r²SCAN run on tetragonal CoPt2 (space group I4_1/amd, no. 141), magnetic ordering: ferromagnetic finished: unit-cell parameter a = 3.833 Å, length of lattice vector c = 23.09 Å, density = 17.58 g/cm3, mean distance to the closest neighbouring atom = 2.668 Å
HSE06+D3 run on dimorphite (As4S3), +1% isotropic strain within the (001) plane finished: unit-cell parameter a = 9.446 Å, length of lattice vector b = 8.237 Å, length of lattice vector c = 10.47 Å, density = 3.228 g/cm3, mean distance to the closest neighbouring atom = 2.213 Å, shortest S–neighbor distance in the first coordination shell = 2.208 Å; vs experimental value: As4S3 (Pnma): a = 9.12, b = 7.99, c = 10.1 Å (diffraction, on the paper's own axes); unstrained As4S3 (α-dimorphite, Pnma): density = 3.55 g/cm³ (directly measured density)